DFT results

orthorhombic Al3PAs2 in Imm2, #44, at 4 gigapascals; DFT-LDA; atomic volume 20.6 Å³/atom
rhombohedral CoPdGe4 in R-3m, #166, (0001) plane strained biaxially by -2%; r2SCAN meta-GGA; atomic volume 16.3 Å³/atom
tetragonal Hf8Pd in I4/mmm, #139; DFT (PBEsol); atomic volume 20.6 Å³/atom
HInS2 in R3m; DFT (PBEsol); atomic volume 20.2 Å³/atom
monoclinic SnGe in Cm, #8; DFT (PBEsol); atomic volume 27.1 Å³/atom
orthorhombic Na2AlI3 in Immm, #71; DFT (PBEsol) (remark: doubtful: it relaxed to a cell whose proportions differ from the given one's by over 8%); atomic volume 33.4 Å³/atom
rhombohedral Y2In2S in R-3m, #166; DFT (PBEsol); atomic volume 25.5 Å³/atom
InGaSe2 in P3m1, at 2 GPa; r²SCAN+D4; atomic volume 25.5 Å³/atom
trigonal Ag3Te2 in P-3m1, #164; HISS; atomic volume 24.9 Å³/atom
cubic Ra2ZrSnO6 in Fm-3m, #225, (001) plane strained biaxially by +2%; r2SCAN meta-GGA; atomic volume 15.3 Å³/atom
tetragonal BSi2P in I-42d, #122, +2.4% [100] uniaxial strain; r2SCAN meta-GGA; atomic volume 15.4 Å³/atom
tetragonal NbCu2Al3 in P4/mmm, #123; r2SCAN meta-GGA; atomic volume 14.1 Å³/atom
In3AlSb4 in I-42m; r²SCAN+D3(BJ)-ATM; atomic volume 33.2 Å³/atom
LiSc2TaO6 in R3; MACE-MPA-0 (machine-learned potential); atomic volume 11.9 Å³/atom
orthorhombic LuScInF7 in Amm2, #38; r2SCAN meta-GGA; atomic volume 15.3 Å³/atom
tetragonal CdMgZn2Te4 in I-4, #82; DFT-LDA; atomic volume 30.2 Å³/atom
tetragonal InGaN2 in P-4m2, #115; SCAN+rVV10; atomic volume 13.3 Å³/atom
cubic KNa2Sb in Fm-3m, #225, (001) plane strained biaxially by +0.8%; DFT-LDA; atomic volume 26.8 Å³/atom
B-type Sc2O3 in C2/m; r²SCAN+rVV10; atomic volume 11.0 Å³/atom; vs experimental value: Sc2O3 (Ia-3): volume = 11.92 Å³/atom (diffraction)
monoclinic Li2MgI4 in C2/m, #12; DFT (PBEsol); atomic volume 32.0 Å³/atom
V6RuPd in Pm-3; DFT (PBEsol); atomic volume 13.2 Å³/atom
VNbMoP3 in R3, -0.8% biaxial strain in the (0001) plane; HSE06 hybrid DFT; atomic volume 14.1 Å³/atom
orthorhombic K2SiAs2 in Ibam, #72; PBEsol+D3(BJ); atomic volume 27.3 Å³/atom
InGaSSe2 in Cc; AM05; atomic volume 26.5 Å³/atom
cubic calcium metasilicate perovskite, -1% [001] uniaxial strain; r2SCAN meta-GGA; atomic volume 9.1 Å³/atom; vs experimental value: unstrained CaSiO3 (P-1): volume = 13.36 Å³/atom (diffraction)
orthorhombic WCoRu in Imm2, #44; PET-OMat-S (machine-learned potential); atomic volume 13.6 Å³/atom
Rb2SrCaAs2 in P-4m2; r2SCAN meta-GGA; atomic volume 37.4 Å³/atom
cubic NaCdBi in F-43m, #216; PET-MAD-S 1.6 (machine-learned potential); atomic volume 29.7 Å³/atom
tetragonal Ta2Ru in I4/mmm, #139; DFT (PBEsol); atomic volume 16.2 Å³/atom
MgTe in F-43m, +2.4% uniaxial strain along [110]; MACE-MPA-0 (machine-learned potential); atomic volume 34.4 Å³/atom; vs experimental value: unstrained MgTe (P63mc): volume = 32.42 Å³/atom (diffraction)
tetragonal LaAu4 in I4/mmm, #139; MS-B86bl; atomic volume 21.3 Å³/atom
orthorhombic GaAlNP in Pmc21, #26; SCAN+rVV10; atomic volume 15.0 Å³/atom